DFT results

crystal; space group; experimental value; functional; remark; energy of formation [eV per atom]
tetragonal TiRhZn; P4mm; -; r²SCAN; -; -0.6
orthorhombic BeZn3SeTe3; Pmm2; -; r²SCAN; -; -0.6
Hg2Zn3S3Te2; R3m; -; r²SCAN; -; -0.5
In2CCl2; P-3m1; -; RPA@r2SCAN; -; -0.3
YPt5Te; P4/mmm; -; r²SCAN; -; -0.7
Ca2PdO4; Cmmm; -; GGA-PBEsol; -; -2.0
Cd2OSe; Fdd2; -; r2SCAN+rVV10; doubtful: it includes the strain energy of another functional's geometry; -0.9
YRhC2; Amm2; -; r2SCAN+D3(BJ)-ATM+SOC; -; -0.5
cubic Ag2LiGaF6; Fm-3m; -; MS2; doubtful: it includes the strain energy of another functional's geometry; -1.9
trigonal LaYZn2In2; P-3m1; -; HSE; doubtful: it includes the strain energy of another functional's geometry; -0.6
tetragonal W2Ir3Zn; P4/mmm; -; PET-OMat-S (machine-learned potential); -; -0.3
orthorhombic ZrIrRhNi; Pmmm; -; GGA-PBEsol; -; -0.6
monoclinic MgCd2HgS4; Pm; -; SevenNet-0 (machine-learned potential); -; -0.7
tetragonal CaCd4Zn2; I4/mmm; -; MACE-MPA-0 (machine-learned potential); -; -0.1
trigonal ZnCd3As8; P-3m1; -; LDA; -; 0.1
orthorhombic Pd4Si; Cmmm; -; LDA; doubtful: it includes the strain energy of another functional's geometry; -0.5
tetragonal beryllium monosulfide; P42/mnm; BeS (F-43m): formation enthalpy -233 kJ/mol (298 K, thermochemical tables); r2SCAN+rVV10; -; -1.2
triclinic HfZrTiTeS5; P1; -; optB86b-vdW; doubtful: it includes the strain energy of another functional's geometry; -1.5
tetragonal VNiPt2; P4/mmm; -; r2SCAN+rVV10; -; -0.4
rhombohedral Ti3CoPt2Ge3; R32; -; GGA-PBEsol; -; -0.8
monoclinic SnPbCd2SeTe3; Pm; -; LDA; -; -0.3
orthorhombic WRuRhPt; Pmmm; -; r²SCAN; -; -0.2
trigonal Ta2WMoC4; P3m1; -; SCAN; doubtful: it includes the strain energy of another functional's geometry; -0.1
monoclinic AgAuBr3Cl; Cc; -; SevenNet-0+D3(BJ) (machine-learned potential); -; -0.4
orthorhombic TiV2TaSi4; Pmm2; -; HSE; doubtful: it includes the strain energy of another functional's geometry; -0.4
monoclinic Cs2Rb3LiF6; C2; -; MS0; doubtful: it includes the strain energy of another functional's geometry; -2.6
HfCdGa2; P4/mmm; -; r²SCAN; -; -0.3
NaCdClBr2; P21/m; -; r2SCAN+D3(BJ)-ATM; -; -1.6
monoclinic MgGa2; C2/c; MgGa2 (phase not stated): formation enthalpy -27.72 kJ/mol (derived from measured fusion and liquid mixing enthalpies, fusion and mixing calorimetry); GGA-PBEsol; -; -0.1
monoclinic Na2SnZrS4; P2/m; -; GGA-PBEsol; -; -1.2
hexagonal CuTaSn; P63/mmc; -; TM; doubtful: it includes the strain energy of another functional's geometry; 0.0
rhombohedral Sn3PbSi; R3m; -; SCAN+rVV10; doubtful: it includes the strain energy of another functional's geometry; 0.2